Simulation summary

PBEsol run on TaCu [No. 221] finished: enthalpy of formation = 0.20 eV per atom
PBE run on HfCoVSi₂ [No. 119] finished: DOS at the Fermi level = 0.705 states/eV per atom, near-E_F spin polarization = 1.87 %, largest single-site spin moment (m_max) = 0.924 μB
r²SCAN run on gamma′-Ni3Al [Pm-3m], +2.4% uniaxial strain along [001] finished: total magnetic moment per atom = 0.22 μB/atom; vs experimental value: unstrained Ni3Al (Pm-3m): net moment = 0.0563 μB/atom (at a low temperature)
rigid-ion Morse (force field) run on ordered Ba₀.₅Sr₀.₅TiO₃ [No. 225], -3% biaxial strain in the (111) plane finished: volume = 11.9 A^3/atom